First-principles data

Within N12, the (110) surface of Rh₅CoAl₄ intermetallic (P4/mmm) (6.3 Å slab) is found to have a near-Fermi-level density of states (DOS, window half-width ≈ 0.2 eV) of 0.721 states/eV per atom, a spin polarisation of the electronic states near the Fermi level of -25.85 % and a maximum local spin moment of 1.956 μB.
A zinc dopant on a gold site (ZnAu) (next to 2 Si) in barium gold silicide (Ba₂Au₃Si) (Pmm2) (site fraction 1/12) was studied in r2SCAN meta-GGA, where its substitutional energy equals 0.66 eV.
A cadmium dopant on an aluminum site (CdAl) in yttrium aluminum sulfide (Y₄AlS₃) (Cmmm) (site fraction 1/4) was studied in DFT-LDA, where its near-Fermi-level density of states (DOS, window half-width ≈ 0.4 eV) equals 0.401 states/eV per atom.
Within HSE06 hybrid DFT, As substituting for Sb in Sc4SbTe3 (Cmmm) (1 in 4) is found to have a near-Fermi-level density of states (DOS, window half-width ≈ 0.4 eV) of 0.496 states/eV per atom.
Within AM05, zirconium nickel silicide (Zr₃Ni₂Si₄) (C2/m) is found to have a near-Fermi-level density of states (DOS, window half-width ≈ 0.4 eV) of 0.410 states/eV per atom.
The (11-20) surface of PbVAsO6 (P312) (5.0 Å film) was studied in r2SCAN meta-GGA, where its ionization energy equals 8.06 eV.
A neutral Cl vacancy (site 2 of 2) in TcCl3 (C2/m) (32-atom cell) was studied in r²SCAN+rVV10, where its near-Fermi-level density of states (DOS, window half-width ≈ 0.4 eV) equals 0.657 states/eV per atom.
A neutral H interstitial in Pd2AuIn (P4/mmm) (32-atom cell, from the pure elements) was studied in r2SCAN meta-GGA, where its E_form equals 0.35 eV.
LuPd2Au2 (C2/m) was studied in DFT (PBEsol), where its atomic volume equals 17.1 Å³ per atom.
Within r2SCAN meta-GGA, neutral antisite platinum on the manganese sublattice (PtMn) in MnPt₄Pd₃ intermetallic (I4/mmm) (32-atom cell, chemical potentials of the pure elements) is found to have an E_form of 1.93 eV.
The (101) surface of MgHf₄In₅ intermetallic (P4/mmm) (9.2 Å slab) was studied in HSE06 hybrid DFT, where its near-Fermi-level density of states (DOS, window half-width ≈ 0.2 eV) equals 0.568 states/eV per atom.
Within DFT (PBEsol), CoPt8 (I4/mmm) (remark: without LO-TO splitting) is found to have a highest optical phonon frequency at Γ of 186 cm^-1.
Within PET-OMat-S (machine-learned potential), MnCd₆ intermetallic (Cmcm) is found to have a θD from elastic constants of 181.5 K.
SrRh₂SiGe (P4/nmm) was studied in optB86b-vdW (remark: doubtful), where its near-Fermi-level density of states (DOS, window half-width ≈ 0.2 eV) equals 0.556 states/eV per atom.
Within PET-OMat-S (machine-learned potential), Hf2PtPb (P4/mmm) is found to have a bulk modulus of 121 GPa.
The (110) surface of Cs2ScAgF6 (Fm-3m) (9.5 Å film) was studied in r²SCAN+rVV10, where its ionization energy equals 6.19 eV.
Within DFT-LDA, ZrPtAl intermetallic (P6̄2c) is found to have a near-Fermi-level density of states (DOS, window half-width ≈ 0.4 eV) of 0.490 states/eV per atom.
Within HSE06 hybrid DFT, Si₆CGe₅ (Pm) is found to have a near-Fermi-level density of states (DOS, window half-width ≈ 0.4 eV) of 0.033 states/eV per atom.
Within revTPSS, a vanadium dopant on a silver site in delafossite silver aluminate (R3̄m) (site fraction 1/7) (remark: doubtful: the moment doesn't fit the electron count, so bands are partly filled on this k-mesh) is found to have a net spin magnetic moment per cell of 3.808 μB and a maximum local spin moment of 2.612 μB.
Within r2SCAN meta-GGA, a sulfur dopant on a fluorine site (SF) (next to 1 Zn) in francium zinc fluoride (Fr₂ZnF₄) (I4/mmm) (site fraction 1/20) is found to have a unit cell dimension a of 4.386 Å, a unit-cell edge length c of 15.25 Å, an avg. dopant–NN distance of 2.258 Å and a relative change in mean atomic volume of 4.967 %.
Within r2SCAN meta-GGA, a neutral platinum vacancy (VPt) in zirconium platinum antimonide (Zr₃Pt₄Sb₄) (I4̄2m) (33-site supercell) is found to have a mean radial displacement of the defect's first coordination shell (positive outward) of -0.097 Å and a largest host-atom relaxation distance of 0.194 Å.
The (010) surface of Mg2Zn3Al2 (C2/m) (10.2 Å film) was studied in optB88-vdW, where its near-Fermi-level density of states (DOS, window half-width ≈ 0.2 eV) equals 0.424 states/eV per atom.
Within r2SCAN meta-GGA, a (100)-oriented CaMnAsH surface (P4/nmm) (7.6 Å slab) (remark: doubtful) is found to have a surface energy σ of 0.92 J/m².
In the lab, Cs2ZrCl6 (Fm-3m) shows an optical gap of 4.77 eV (nanostructure, UV-visible absorption onset). Within mTASK, a (111)-oriented vacancy-ordered double perovskite cesium zirconium chloride surface (12.0 Å slab) is found to have a theoretical minimum direct band gap of 5.274 eV.
A (110)-cut slab of Nb₈Mo intermetallic (~14 Å thick) was studied in GAM, where its near-Fermi-level density of states (DOS, window half-width ≈ 0.2 eV) equals 1.308 states/eV per atom.
Within HSE06 hybrid DFT, Si substituting for Al (site 2 of 2) in InAlO3 (R3) (1 in 8) is found to have a theoretical widest band gap in the vicinity of the Fermi level of 3.899 eV and a theoretical energy gap between occupied and unoccupied states of 0.000 eV.
manganese vanadium boride (MnVB₆) (Cm) was studied in HSE06 hybrid DFT, where its net magnetic moment μ equals 0.21 μB/atom.
CuGaSTe (Cc) was studied in DFT (PBEsol), where its polycrystalline transverse sound velocity equals 2.377 km s⁻¹ and its θD from elastic constants equals 281.0 K.
Within BEEF-vdW, Cu substituting for Ag in Ag2CdGeSe2Te2 (C2) (1 in 8) (remark: doubtful: the k-points may have missed a band edge, or a crossing of bands) is found to have a theoretical energy gap between occupied and unoccupied states of 0.063 eV.
AsSCl (P3m1) was studied in PBEsol+D3, where its CBM effective mass equals 0.54 m_0.
Within DFT (PBEsol), neutral antisite sulfur on the tellurium sublattice (STe) (site 4 of 4) in a sheet of Ga₆Te₄SeS (60-atom cell, chemical potentials of the pure elements) is found to have an E_form of -0.68 eV.
Within HISS, neutral antisite copper on the aluminum sublattice (CuAl) (site 1 of 3) in La₂Ir₃CuAl₄ intermetallic (C222) (30-site supercell) is found to have a near-Fermi-level density of states (DOS, window half-width ≈ 0.4 eV) of 0.488 states/eV per atom.